Calculated properties

Formula; Symmetry; System; Functional; Volume [Å³ per atom]; lab value
Se; C2/m, monoclinic; at a pressure of 2 GPa; HSE06+D3(BJ); 24; Se (P21/c) at ambient pressure: volume = 29.81 Å³/atom (299 K, diffraction)
NbTiMo4; Cmmm, orthorhombic; -; BEEF-vdW; 16; -